Computed values

BaIrSbF [No. 123]
functional: r2SCAN, at 300 K with vibrations
r2SCAN volume at room temperature including vibrational effects: 23.04 Å³ per atom

β-lutetium pyrosilicate
functional: r2SCAN, at 300 K with vibrations
r2SCAN volume at room temperature including vibrational effects: 12.62 Å³ per atom
expt.: volume 12.51 Å³/atom (293 K, diffraction)

AlRuReO6 [No. 102]
functional: r2SCAN, at 300 K with vibrations
r2SCAN volume at room temperature including vibrational effects: 10.03 Å³ per atom

NaBaTa2O6 [No. 123]
functional: r2SCAN, at 300 K with vibrations
r2SCAN volume at room temperature including vibrational effects: 13.14 Å³ per atom